hybrid DFT (HSE06) gives Al2InAs3 in Cmc21 (-0.75% uniaxial strain along [001]) a computed minimum direct band gap of 2.012 eV, a strain energy of 0.567 meV/atom and a uniaxial stress (tension positive) of -0.986 GPa. AM05+SOC predicts that Ni5Al3 in P3m1 has a density of states N(E) averaged over approximately EF ± 0.2 eV of 1.015 states/eV per atom, a largest atomic spin magnetic moment of 0.598 μ_B and a maximum absolute local orbital moment of 0.057 μ_B. hybrid DFT (HSE06) gives rhombohedral perovskite AlLaO₃ a stiffness matrix element C33 of 419.0 GPa, a stiffness matrix element C44 of 115.2 GPa, a Voigt-Reuss-Hill Poisson ratio ν_VRH of 0.284, a longitudinal wave velocity of the polycrystalline aggregate of 7.150 km s⁻¹, a vt (polycrystal) of 3.928 km s⁻¹ and a Debye temperature from elastic wave velocities of 589.5 K. Measurements on it find a C33 of 411 GPa (Brillouin scattering and ultrasound) and a C44 of 121 GPa (Brillouin scattering and ultrasound). DFT (r2SCAN) predicts that Al₅GaInSb₇ in #160 has an E_form of -0.25 eV per atom. DFT (LDA) gives C₈NbSi₇ in #156 a volume per atom of 10.6 Å³ per atom. SevenNet-l3i5+D3(BJ) (machine-learned potential) gives LaNaO₆Sn₂ in #123 a stiffness matrix element C44 of 61.58 GPa, a Voigt-Reuss-Hill Poisson ratio ν_VRH of 0.289, a longitudinal wave velocity of the polycrystalline aggregate of 6.500 km s⁻¹, a vt (polycrystal) of 3.543 km s⁻¹ and a Debye temperature from elastic wave velocities of 495.7 K. WC predicts that LiO₆RuY₂ in #12 (at 10 GPa) has a largest atomic spin magnetic moment of 1.831 μ_B. N12 predicts that Cr₄MoNb₂Ta in #47 has an E_form of 0.12 eV per atom.